{"formula": "Cd2SSe", "sg": "P-4m2", "xc": "PBE+D3(BJ)", "remark": "doubtful: it includes the strain energy of another functional's geometry", "enthalpy of formation [eV atom⁻¹]": -0.60}
{"formula": "trigonal NaLiAl2S4", "sg": "P3m1, trigonal", "case": "1/1 SL", "xc": "PBE", "directionally averaged hole effective mass (harmonic mean) [m_e]": 1.021}
{"formula": "CuPt-ordered InGaSb2", "sg": "R3m", "xc": "SCAN", "remark": "doubtful: it includes the strain energy of another functional's geometry", "enthalpy of formation [eV atom⁻¹]": -0.14}
{"formula": "monoclinic SnGe3TeSe2S", "sg": "Pm, monoclinic", "case": "1/1 SL", "xc": "rev-vdW-DF2", "volumetric mass density [g/cm3]": 5.392, "⟨dNN⟩ [Å]": 2.594, "a-axis lattice constant [Å]": 4.434, "lattice parameter b [Å]": 4.011, "c [Å]": 11.33, "β (conventional cell) [deg]": 90.95}
{"formula": "trigonal Nb2SSeTe2", "sg": "P3m1, trigonal", "xc": "rev-vdW-DF2", "volumetric mass density [g/cm3]": 6.416, "⟨dNN⟩ [Å]": 2.630, "a-axis lattice constant [Å]": 3.527, "c [Å]": 13.26, "average distance from Nb to its 6 nearest neighbors [Å]": 2.676}
{"formula": "zinc-blende SiGe", "sg": "F-43m", "case": "1 + 1 superlattice", "xc": "LDA", "volume per atom [Å³/atom]": 20.8}
{"formula": "cubic cesium lead bromide", "sg": "Pm-3m, cubic", "xc": "PET-OMAD-S (machine-learned potential)", "volume per atom [Å³/atom]": 40.5, "experiment": "volume = 40.45 Å³/atom (diffraction)"}
{"formula": "CuPt-ordered Ga2AsSb", "xc": "PBEsol+D3", "computed energy gap [eV]": 0.00, "experiment": "GaAs0.5Sb0.5 (alloy, F-43m): band gap = 0.81 eV"}
{"formula": "tetragonal AgPt", "sg": "P4/mmm, tetragonal", "case": "1/1 SL", "xc": "MS2", "volume per atom [Å³/atom]": 15.7}
{"formula": "Pb2GeSn", "sg": "P3m1", "xc": "rSCAN", "remark": "doubtful: it includes the strain energy of another functional's geometry", "enthalpy of formation [eV atom⁻¹]": 0.20}
{"formula": "tetragonal Al2MnNi", "sg": "P4/mmm, tetragonal", "xc": "PBE+D2", "near-Fermi-level density of states (DOS, window half-width ≈ 0.4 eV) [states/eV per atom]": 0.490, "spin polarisation near the Fermi level [%]": -17.32, "maximum atom-resolved spin moment [μ_B]": 2.213}
{"formula": "Pb2Si2CGe3", "sg": "Pmm2", "xc": "r2SCAN", "volume per atom [Å³/atom]": 23.0}
{"formula": "InAl2N3", "sg": "Imm2", "xc": "PBEsol+D3(BJ)", "remark": "doubtful: it includes the strain energy of another functional's geometry", "enthalpy of formation [eV atom⁻¹]": -0.98}
{"formula": "Cd2AsI", "case": "sheet", "xc": "LDA", "remark": "doubtful", "ionization energy [eV]": 4.51}
{"formula": "monoclinic Be2IBr3", "sg": "Cm, monoclinic", "xc": "PET-OMat-S+D3(BJ) (machine-learned potential)", "B0 [GPa]": 10}
{"formula": "Ta2MoWCN", "sg": "P2/m", "case": "2 + 2 superlattice", "xc": "SCAN", "near-Fermi-level density of states (DOS, window half-width ≈ 0.4 eV) [states/eV per atom]": 0.443}